First-principles data

Calculations on trigonal Bi₅PSe₃Te₃ (space group P3m1, trigonal) with rVV10 (remark: without LO-TO splitting) yield an ω_max(Γ) of 236 1/cm. Calculations on tetragonal CaPbTi₂O₆ (calcium lead titanium oxide) (space group P4/mmm, tetragonal) with DFT (PBE) yield an average volume per atom of 12.1 Å³ per atom. With MEAM (force field), we obtain for wurtzite AlN (space group P63mc) (+1.6% uniaxial strain along [0001]) an average volume per atom of 10.5 Å³ per atom. In experiments on unstrained AlN (P63mc), the volume is 10.43 Å³/atom (diffraction). Calculations on rhombohedral AgIn₂Sn intermetallic (space group R3m, rhombohedral) with SevenNet-l3i5 (machine-learned potential) yield an average volume per atom of 26.4 Å³ per atom. Calculations on orthorhombic YCuZn intermetallic (space group Imm2, orthorhombic) with DFT (PBE) yield a ΔH_f of -0.33 eV atom⁻¹. Calculations on rhombohedral NiFe intermetallic (space group R3̄m, rhombohedral) with MS2 yield a ΔH_f of 0.05 eV atom⁻¹. Calculations on CuAu-ordered AlGaAs2 (space group P-4m2) with DFT (PBE) yield a computed band gap E_g of 0.85 eV. Calculations on tetragonal niobium(V) oxychloride (space group P4₂/mnm, tetragonal) with rSCAN yield a computed band gap E_g of 2.71 eV. Calculations on tetragonal Sr₂MnFeO₆ (strontium manganese iron oxide) (space group P4/mmm, tetragonal) with PET-OMat-S (machine-learned potential) yield a minimum optical phonon frequency ω_min at the Γ point (imaginary modes negative) of 107.2 1/cm. Calculations on full-Heusler CrCo₂Al ((111)-plane biaxial strain: +0.5%) with DFT (PBEsol) yield a net magnetic moment μ of 0.75 μ_B/atom. In the lab, unstrained CrCo2Al (Fm-3m) shows a saturation moment per atom of 0.388 μB (at 4.2 or 5 K). With PBE+D3(BJ), we obtain for CuAu-I ordered InGaAs2 (space group P-4m2) an average volume per atom of 25.7 Å³ per atom. Calculations on rhombohedral lutetium(III) telluride (space group R3̄c, rhombohedral) with DFT-LDA yield a computed minimum direct energy gap of 1.233 eV. With GFN1-xTB (tight binding), we obtain for rhombohedral In₂GaAl₂P₅ (indium gallium aluminum phosphide) (space group R3m, rhombohedral) (remark: without LO-TO splitting) an ω_max(Γ) of 404 1/cm. Calculations on monoclinic Ge₂SiN₄ (space group Cc, monoclinic) ((001)-plane biaxial strain: +1.5%) with DFT (PBEsol) (remark: doubtful) yield an E(ε) − E(0) of 6.579 meV per atom. With DFT (PBEsol), we obtain for 8H-silicon carbide ((101̄0)-plane biaxial strain: +3%) a computed band gap E_g of 1.27 eV. Experimentally, unstrained SiC (8H, P63mc) has a band gap of 2.86 eV (indirect, exciton gap). Calculations on InSc2N3 (space group P-3m1) (+1.6% biaxial strain in the (0001) plane) with DFT (PBE) yield an average volume per atom of 12.2 Å³ per atom.